DFT results

Y₄Nb₂Ir₈GaSi₅ in No. 5, small pair separation by DFT-PBEsol → average DOS within approximately ±0.4 eV of the Fermi level 0.557 states/eV per atom, pair association energy (negative favors association) 0.083 eV
BaIrSnGe in P4/nmm, (100) surface, 4.2 Å film by r2SCAN+D3(BJ) → surface energy σ 0.92 J/m^2
Pt, point defect Pb_Pt, substitution level 1/27 by DFT (r2SCAN) (remark: doubtful) → ΔE_sub 0.05 eV
hexagonal InGaO₃ in No. 194, point defect Co_Ga, substitution level 1/8 by hybrid DFT (HSE06) (remark: doubtful: the run may have ended in a false, metastable or unconverged electronic or spin state) → calculated maximum gap around the Fermi energy 2.409 eV, calculated energy separation between the highest filled and lowest empty states 2.409 eV, total spin moment ms of the cell 2 μ_B, maximum spin magnetic moment on a single atom 1.891 μ_B; vs experimental value: undoped InGaO3 (β-Ga2O3 type, C2/m): band gap 3.3 eV (approximate)
(110)-oriented Rb₂PdH₂ surface in No. 139, 9.0-Å-thick slab by DFT (r2SCAN) → calculated minimum direct band gap 1.745 eV
RhSe2O8 in C2/m by r2SCAN+D3(BJ) → maximum spin magnetic moment on a single atom 0.622 μ_B
BaAl₂S₂Se₂ in No. 66, point defect P_S, substitution level 1/8 by DFT-PBEsol → total spin moment ms of the cell 1 μ_B, maximum spin magnetic moment on a single atom 0.387 μ_B
Cr₂B, thin film exposing the (010) face, ~7 Å thick, outermost Cr replaced by Mn by DFT-PBEsol (remark: doubtful) → electron work function 4.19 eV
MgZn7S5Se3 in Cm, As substituting for S (site 3 of 5), 1 in 10 by r2SCAN+D3(BJ)-ATM (remark: doubtful) → total spin moment ms of the cell 0.333 μ_B, maximum spin magnetic moment on a single atom 0.103 μ_B
CsRb₄CuSb₂ in No. 166 by optB88-vdW → energy of mixing ΔE_mix (reference states: Cs₅CuSb₂ and Rb₅CuSb₂, both in space group R3̄m) -8.758 meV/atom
TiCuSb in I4/mmm by vdW-DF2 → average DOS within approximately ±0.2 eV of the Fermi level 0.757 states/eV per atom
HfTiS₄ in No. 74 by DFT-PBEsol → atomic volume 20.4 Å3/atom
Ag₃Cu in No. 129 by vdW-DF-C09 (remark: doubtful: it includes the strain energy of another functional's geometry) → E_form 0.04 eV/atom
(100)-oriented Pt₄Pd₃Sb surface in No. 139, 9.9-Å-thick slab by hybrid DFT (HSE06) (remark: doubtful: it includes the strain energy of another functional's geometry) → surface energy σ 1.56 J/m^2
4Ha-NbSe₂, point defect N_Se (site 3 of 4), substitution level 1/24 by SevenNet-0 (machine-learned potential) (remark: doubtful: it includes the strain energy of another functional's geometry) → ΔE_sub 0.48 eV
B20 RuGe in No. 198, point defect Os_Ru, substitution level 1/16 by optB86b-vdW (remark: doubtful: it includes the strain energy of another functional's geometry) → ΔE_sub 0.69 eV
Mg₄Pt₂InAl in No. 187, point defect Zn_In, substitution level 1/4 by DFT (r2SCAN) (remark: doubtful) → average DOS within approximately ±0.4 eV of the Fermi level 0.311 states/eV per atom
Zn₆S₅Se in No. 157, neutral point defect v_Zn (site 2 of 3), supercell size: 36 atoms by rev-vdW-DF2 (remark: doubtful: the moment doesn't fit the electron count, so bands are partly filled on this k-mesh) → total spin moment ms of the cell 0.969 μ_B, maximum spin magnetic moment on a single atom 0.176 μ_B
(101̄0)-oriented La₃IrPd₂Sn₃ surface in No. 189, 13.1-Å-thick slab by r2SCAN+SOC → average DOS within approximately ±0.2 eV of the Fermi level 0.417 states/eV per atom
(110)-oriented HfTiMoCo surface in No. 216, 8.8-Å-thick slab by MACE-MPA-0 (machine-learned potential) → surface energy σ 2.10 J/m^2
B₄P₂AsSb in No. 115, neutral point defect Pᵢ, supercell size: 32 atoms by DFT (r2SCAN) → maximum displacement of a host atom from its unrelaxed position 0.925 Å
MgPd₄Sb in No. 12, neutral point defect Sb_Pd (next to 2 Mg, 7 Pd and 3 Sb), supercell size: 36 atoms by hybrid DFT (HSE06) → average DOS within approximately ±0.4 eV of the Fermi level 0.286 states/eV per atom
ZrTa₂AlC₂ in No. 194, neutral point defect Zr_Al, 48-atom host supercell, chemical potentials taken from the elemental phases by DFT (r2SCAN) → defect formation enthalpy ΔHf 0.96 eV
γ′-Ni3Al in Pm-3m by DFT (LDA) → average DOS within approximately ±0.4 eV of the Fermi level 1.069 states/eV per atom, spin polarization near the Fermi level -14.16 %, maximum spin magnetic moment on a single atom 0.165 μ_B; vs experimental value: ordered moment 0.075 μB (cubic Cu3Au type (L1_2), for Ni, magnetisation)
Hf3Co6B3Si2Ge in Fmm2 by PET-OMat-S (machine-learned potential) → E_form -0.62 eV/atom
MnAl5 in P6322, (10-10) surface, 8.2 Å film by DFT (r2SCAN) (remark: doubtful) → electron work function 4.16 eV
Sr₃InO in No. 194 by MACE-MPA-0 (machine-learned potential) → c44 6.33 GPa, ν (Hill average) 0.322
rock-salt ScS, point defect Re_Sc, substitution level 1/16 by mBEEF (remark: doubtful: it includes the strain energy of another functional's geometry) → ΔE_sub 4.96 eV
TaSi₂C₃ in No. 36 by DFT (r2SCAN) → E_form -0.08 eV/atom
YBiO₂I₂ in No. 99 by r2SCAN+D3(BJ) → atomic volume 24.1 Å3/atom
WMo2S4Te2 in Cm, sheet, 1 layer by rVV10 → cleaving energy 0.47 J/m^2
(112̄0)-oriented TaVCrC₂ surface in No. 160, 4.5-Å-thick slab by DFT (r2SCAN) → calculated bandgap 0.00 eV